Heusler TmCu2In by DFT (r2SCAN) -> atomic volume 17.3 Å³ per atom [experiment: volume 17.25 Å³/atom (diffraction)]
calcium nitride chloride (space group R-3m) by DFT (r2SCAN) -> crystal density 2.84 g/cc, formation energy with respect to competing phases -135 meV atom⁻¹, cohesive energy per atom 4.39 eV per atom
B2 ScCd, (110) surface by DFT (r2SCAN) -> γ_surf 1.25 J m⁻²
Al5 Rh6 Si2 (space group R-3m) by DFT (r2SCAN) -> magnetic moment per atom 0.00 μB per atom
low-temperature Na2Ti3Cl8 by DFT (r2SCAN) -> atomic volume 21.9 Å³ per atom [experiment: volume 22.04 Å³/atom (diffraction)]
Cu4TiTe4 (space group P-42m) by DFT (r2SCAN) -> magnetic moment per atom 0.00 μB per atom
tribarium silicate (space group P-43m) by hybrid DFT (HSE06) -> theoretical band gap Eg 4.43 eV
MgVS2 (space group R-3m) by DFT (r2SCAN) -> magnetic moment per atom 0.00 μB per atom
thallium iodate (space group R3m) by DFT (r2SCAN) -> E_form -0.56 eV per atom [experiment: formation enthalpy -267.4 kJ/mol (298.15 K, evaluated thermochemical data)]
Na2PdI4 (space group P4/m) by r2SCAN+rVV10 -> E_form -0.86 eV per atom
Fe2 O11 Sr2 W2 (space group R32) by r2SCAN+U -> E_form -2.29 eV per atom
HgTe (space group Pa-3) by DFT (PBE) -> atomic volume 33.4 Å³ per atom [experiment: HgTe (F-43m): volume 34.01 Å³/atom (diffraction)]
Rb3NaBe2F8 (space group P-3m1) by DFT (r2SCAN) -> crystal density 3.53 g/cc, formation energy with respect to competing phases -4 meV atom⁻¹, cohesive energy per atom 4.58 eV per atom
Cu1 Ga4 S8 Zn1 (space group P1) by DFT (r2SCAN) (remark: the magnetic order is undecided) -> maximum atomic magnetic moment μ_max 0.36 μB, magnetization 0.00 T, energy advantage of parallel spin alignment over the best alternative arrangement -1.1 meV per magnetic atom
F12 K3 Mn4 (space group P4/mmm) by r2SCAN+U -> atomic volume 14.6 Å³ per atom
Ni1 Se3 Th1 (space group Pnma) by DFT (r2SCAN) -> maximum atomic magnetic moment μ_max 1.24 μB, magnetization 0.00 T, energy advantage of parallel spin alignment over the best alternative arrangement -185 meV per magnetic atom
Be1 F4 Fe1 (space group I41/amd) by r2SCAN+U -> theoretical direct gap Eg^dir 3.57 eV
Cs4CaCdO4 (space group P21212) by hybrid DFT (HSE06) -> theoretical direct gap Eg^dir 3.42 eV
As1 Co2 O5 (space group C2/c) by r2SCAN+U -> maximum atomic magnetic moment μ_max 2.92 μB, magnetization 0.00 T, energy advantage of parallel spin alignment over the best alternative arrangement -104 meV per magnetic atom
I4 Na2 Pb1 (space group C2/m) by DD-r2SCANH with spin-orbit coupling -> offset of the lowest direct gap above the band gap computed with DD-r²SCANH 0.13 eV
Ag1 Cl3 Co2 Se1 (space group P2221) by DFT (r2SCAN) -> maximum atomic magnetic moment μ_max 2.45 μB, magnetization 0.00 T, energy advantage of parallel spin alignment over the best alternative arrangement -49.5 meV per magnetic atom
VSBr (space group Pmmn) by DFT (r2SCAN) (remark: the magnetic order is undecided) -> magnetic moment per atom 0.67 μB per atom
As1 Ir1 Se1 (space group P213) by DFT (r2SCAN) -> atomic volume 17.8 Å³ per atom
Ba3AlO (space group Pm-3m) by r2SCAN+rVV10 -> crystal density 4.69 g/cc, formation energy with respect to competing phases 17 meV atom⁻¹, cohesive energy per atom 3.90 eV per atom, density of states at the Fermi energy 0.69 per eV per atom